DFT results

r²SCAN+rVV10 gives monoclinic C2H12B2N2 (P21/c) a cell volume per atom of 7.1 Å³ per atom. In experiments on it, the volume is 7.55 Å³/atom (100 K, diffraction).
PBEsol+SOC gives tetragonal HfPtMn (I4mm) a density of states within about 0.4 eV of the Fermi energy of 0.682 states/eV per atom, a highest spin magnetic moment among all atomic sites of 3.185 Bohr magnetons and a maximum on-site orbital magnetic moment (absolute value) of 0.039 Bohr magnetons.
rMS-RPBEl gives cubic TaW2 (Fd-3m) a cell volume per atom of 17.2 Å³ per atom.
DFT-PBEsol gives tetragonal GdMn2Si2 (I4/mmm) (+1.6% biaxial strain parallel to (001)) a lattice parameter a of 3.920 Å, a c-axis length of 10.12 Å, a volumetric mass density of 6.904 g/cm³, an average distance from each atom to its closest neighbor of 2.484 Å, a shortest Si nearest-neighbour distance of 2.346 Å and a maximum distance from Si to its first-shell neighbors of 2.482 Å. As measured, unstrained GdMn2Si2 (ThCr2Si2 type, I4/mmm) has a = 3.951, c = 10.479 Å (powder, X-ray diffraction).